* YSc5N6 [P-3m1]: r2SCAN+SOC atomic volume 11.9 Å³ per atom
* Ac2YTl3Te6 [C2/m], +2% biaxial strain in the (010) plane: HSE06 atomic volume 39.8 Å³ per atom
* PtSi [#129]: MS2 atomic volume 14.2 Å³ per atom; vs experimental value: PtSi (Pnma): volume = 14.79 Å³/atom (diffraction)
* Ga₂Ru [#139]: PET-OMAD-S (machine-learned potential) atomic volume 13.8 Å³ per atom
* wurtzite ZnO [P63mc], -0.8% biaxial strain in the (10-10) plane: PET-MAD-S 1.6 (machine-learned potential) atomic volume 11.7 Å³ per atom; vs experimental value: unstrained ZnO (P63mc): volume = 11.90 Å³/atom (298 K, diffraction)
* Cu₄MgP₂ [#136]: PBEsol atomic volume 13.3 Å³ per atom
* AgOsY₂C [#123]: HISS atomic volume 19.2 Å³ per atom
* alpha-Zr₂N₂S, uniaxial strain ∥ [0001]: -2.4%: PBEsol atomic volume 14.1 Å³ per atom; vs experimental value: unstrained Zr2N2S (P-3m1): volume = 14.43 Å³/atom (diffraction)
* GaZnTiLi [#47]: AM05 atomic volume 14.8 Å³ per atom
* TiMnF₆ [#225]: AM05 atomic volume 15.6 Å³ per atom
* Ag2S [P212121]: SOGGA atomic volume 17.1 Å³ per atom; vs experimental value: Ag2S (P21/c): volume = 18.90 Å³/atom (diffraction)
* ZrHf₂Y₃P₆ [#12]: PET-MAD-S 1.6 (machine-learned potential) atomic volume 20.2 Å³ per atom
* BiTlLi₂O₄ [#121]: PBEsol atomic volume 13.0 Å³ per atom
* NbTiN [#129]: r2SCAN atomic volume 12.8 Å³ per atom
* Cs2Au2ZrS3Se [P1]: PBEsol atomic volume 27.9 Å³ per atom
* Fr2PdH6 [Fm-3m]: PET-MAD-S 1.6 (machine-learned potential) atomic volume 23.7 Å³ per atom
* CuPdLaCa [#216]: LDA atomic volume 21.4 Å³ per atom
* CaTa2O6 [P4/mmm]: r2SCAN atomic volume 13.4 Å³ per atom; vs experimental value: CaTa2O6 (Pnma): volume = 12.41 Å³/atom (diffraction)
* PbTi₈Ge₃ [#44]: r2SCAN+SOC atomic volume 16.4 Å³ per atom
* Co₂BaSb₂ [#139]: r2SCAN atomic volume 23.1 Å³ per atom
* Y₄CS₂ [#65]: r2SCAN atomic volume 22.7 Å³ per atom
* KSeO₂F [#11], uniaxial strain ∥ [100]: -0.8%: MACE-MPA-0 (machine-learned potential) atomic volume 20.7 Å³ per atom
* In₂Sc₂YN₅ [#166]: PET-OMAD-S+D3(BJ) (machine-learned potential) atomic volume 12.0 Å³ per atom
* chalcopyrite SnZnN₂, uniaxial strain ∥ [001]: +1%: PBEsol atomic volume 13.4 Å³ per atom